Calculated properties

At the PET-OMat-S (machine-learned potential) level, LaTaO4 (space group C2/c) shows a lowest optical phonon at the zone centre (negative if imaginary) of 93.62 cm⁻¹.
According to DFT-PBE, WNiCuAl (space group P4mm) (remark: without LO-TO splitting) has a highest zone-center phonon of 301 cm-1.
According to DFT-PBEsol, CuZnO₂ (space group R-3m) has a density of 7.014 g/cm³, a mean distance to the nearest neighbour of 2.119 Å, a lattice constant a of 3.001 Å, a lattice constant c of 14.66 Å and a shortest distance from Cu to another atom of 2.120 Å.
At the SCAN level, Pb₂TiVO₆ (space group P4/mmm) shows a density of states within about 0.2 eV of the Fermi level of 0.194 states/eV per atom, a spin polarisation near the Fermi level of 99.99 % and a largest spin moment on one atom of 1.032 μB.
At the HSEsol level, ordered Ga₀.₄Al₀.₆As (space group I-4m2) shows a theoretical smallest direct gap of 1.730 eV.
According to DFT-r2SCAN, a nanosheet of Al₅InTe₃Se₃ (+2% in-plane biaxial strain) has a theoretical band gap of 1.82 eV.
At the CHGNet 0.3.0 (machine-learned potential) level, cesium scandium molybdate (CsScMo₂O₈) (space group P-3m1) shows an elastic constant C44 of 7.73 GPa, a Poisson's ratio (Hill average) of 0.235, a longitudinal speed of sound in a polycrystal of 3.141 km/s, a transverse speed of sound in a polycrystal of 1.848 km/s and an elastic Debye temperature of 220.2 K.
At the GFN1-xTB (tight binding) level, GeSi₂N₄ (space group Pm) (+1% biaxial strain in (100), no Poisson relaxation) (remark: doubtful) shows an electron effective mass of 0.81 m_e.
At the PET-OMat-S (machine-learned potential) level, MnFeNi₂ (space group I-4m2) (uniaxial [100] strain of +0.75%) (remark: not the ground state) shows an energy relative to the unstrained cell of 0.261 meV/atom and a uniaxial stress, positive in tension of 1.057 GPa.
According to PET-OMat-S (machine-learned potential), Mg₂Co₃Ni₃C₂ (space group P-4m2) (remark: without LO-TO splitting) has a highest zone-center phonon of 678 cm-1.
At the WC level, Zr₃Al (space group Pm-3n) shows a theoretical band gap of 0.00 eV. Experiment gives Zr3Al (Pm-3m) a band gap of 0 eV (a metal, no gap).
At the SCAN level, cubic perovskite lead metagermanate shows a volume of 11.3 Å³/atom. Measurements on PbGeO3 (R-3) find a volume of 17.08 Å³/atom (293 K, diffraction).